Computed values

| Formula | Space group | System | measured | Functional | Remark | Result |
|---|---|---|---|---|---|---|
| Cd₂Ag₄SiGeS₈ | Pm | - | - | CAM-B3LYP | doubtful: it includes the strain energy of another functional's geometry | formation energy referenced to the Pmn21 phases of Ag₂CdSiS₄ and Ag₂CdGeS₄ 0.475 meV atom⁻¹ |
| NbK₃Se₂Te₂ | Fmm2 | (110)-oriented surface, 16.2 Å thick | - | HSE06 | - | calculated minimum direct band gap 2.115 eV |
| scandium manganese lead silicide Sc₂Mn₂PbSi | Imma | - | - | r2SCAN | - | B0 84 GPa |
| intermetallic Fe₂Co₂Al₇ | C2/m | - | - | r2SCAN | - | smallest interatomic separation 2.333 angstrom |
| intermetallic Ni₂AgAl₃ | P3m1 | - | - | r2SCAN | - | cell parameter a 2.777 angstrom; c lattice constant 12.39 angstrom |
| ZrSn4S10 | C2/m | - | - | PET-OMAD-S+D3(BJ) (machine-learned potential) | without LO-TO splitting | maximum zone-center phonon frequency (no LO-TO splitting) 338 1/cm |
| Pt₂SnSTe₃Se₂ | Cm | - | - | r2SCAN+D3(BJ) | - | calculated energy band gap 0.00 eV |
| SrSnF6 | R-3 | Ga substituting for Sn, 1 in 4 | - | MACE-MPA-0 (machine-learned potential) | doubtful: it relaxed to a cell whose proportions differ from the given one's by over 8% | substitution energy E_sub 1.81 eV |
| CaRh2Ge2 | I4/mmm | (100) surface, 8.2 Å film | - | HSE06 | - | calculated energy band gap 0.00 eV |
| intermetallic Hf₃Ir₂RhAl₃ | P6̄2m | - | - | MACE-MPA-0 (machine-learned potential) | - | E_f -0.92 eV atom⁻¹ |
| Mo₅Se₈Te₂ | - | sheet | - | WC | - | ionization potential (IP) 5.28 eV |
| K₂HOCl | P2₁/m | (100)-oriented surface, 12.1 Å thick | - | HSE06 | - | calculated energy band gap 4.84 eV |
| Au2SnBi2 | P21/m | - | - | PBEsol | - | lowest Γ-point phonon frequency excluding acoustic modes (imaginary reported as negative) 18.58 1/cm |
| Na2Ga2SSe3 | C2 | - | - | HSE06 | - | calculated widest band gap in the vicinity of the Fermi level 3.087 eV; calculated occupied-unoccupied gap 3.087 eV |
| intermetallic Pt₄Mg₅Ga | C2/m | - | - | r2SCAN+SOC | doubtful: it includes the strain energy of another functional's geometry | formation energy referenced to the P3̄m1 phases of Pt₂Mg₃ and Pt₂Ga₃ -18.42 meV atom⁻¹ |
| intermetallic La₂Ag₃CuAl₄ | C222 | barium incorporated on the lanthanum sublattice, 1 in every 6 substituted | - | MACE-MPA-0 (machine-learned potential) | - | substitution energy E_sub 0.98 eV |
| intermetallic Au₆Sn₂Bi | C2/c | (001)-oriented surface, 3.5 Å thick | - | PBEsol | - | surface energy γ 0.73 J/m^2 |
| zirconium boride Zr₃B₄ | Immm | (100)-oriented surface, 8.0 Å thick | - | HSEsol | - | density of states within about 0.2 eV of the Fermi energy 0.325 states/eV per atom |
| gamma-PdCl₂ | - | sheet, 4-layer stack | - | rev-vdW-DF2 | - | harmonic average of the effective mass of holes over crystal directions 1.424 m_e |
| ZrTeS₄ | - | sheet | - | PBEsol | - | E_vac − E_CBM 4.79 eV |
| tin sulfide Sn₅S₆ | C2/m | (010)-oriented surface, 11.2 Å thick | - | HISS | - | calculated energy band gap 1.26 eV |
| vanadium tin platinum selenide V₂SnPt₂Se₁₀ | Cm | sheet, 1-layer | - | r2SCAN+D3(BJ) | - | cleaving energy 0.41 J/m^2 |
| cadmium bismuth selenide Cd₇BiSe₈ | Cm | small pair separation | - | SG4 | doubtful: it includes the strain energy of another functional's geometry | E_int of the pair (< 0 for attraction) -0.562 eV |
| intermetallic Ta₂Ru₅Co | P4/mmm | niobium incorporated on the tantalum sublattice (next to 4 Co and 8 Ru), dopant: Nb, 12.5% | - | PBEsol | - | density of states within about 0.4 eV of the Fermi energy 1.118 states/eV per atom |
| protactinium chloride PaCl₄ | - | (001) film, ~8 Å thick | - | r2SCAN | doubtful | WF 4.99 eV |
| BaO2 | Immm | - | BaO2 (I4/mmm): volume 16.33 Å³/atom (diffraction) | r2SCAN | - | atomic volume 18.3 Å^3/atom |
| Ba5Nb4O15 | P-3m1 | Bi substituting for Nb (6-fold site), 1 in 4 | undoped Ba5Nb4O15 (layered perovskite, P-3m1): band gap 3.85 eV | r2SCAN | - | calculated widest band gap in the vicinity of the Fermi level 2.436 eV; calculated occupied-unoccupied gap 2.436 eV |
| intermetallic CoAg₂Cu₃ | P3̄m1 | (101̄0)-oriented surface, 9.2 Å thick | - | HSE06 | doubtful: it includes the strain energy of another functional's geometry | surface energy γ 1.07 J/m^2 |
| intermetallic CoPt₂Pd | R3̄m | (112̄0)-oriented surface, 5.4 Å thick | - | HSE06 | - | density of states within about 0.2 eV of the Fermi energy 0.306 states/eV per atom; spin polarization P close to the Fermi level -37.57 %; max. atomic spin moment ms 2.477 μ_B |
| thallium indium titanium chloride Tl₂InTiCl₆ | R3̄ | - | - | LDA | doubtful: it includes the strain energy of another functional's geometry | E_f -1.30 eV atom⁻¹ |
| Al₂GaCuRh₂Hf₃ | Cm | neutral hafnium vacancy (site 2 of 2), 27-atom simulation cell | - | M06-SX | - | density of states within about 0.4 eV of the Fermi energy 0.301 states/eV per atom |
| Pd6CuAg3Sb2 | Cm | - | - | r2SCAN | doubtful: it includes the strain energy of another functional's geometry | E_f -0.21 eV atom⁻¹ |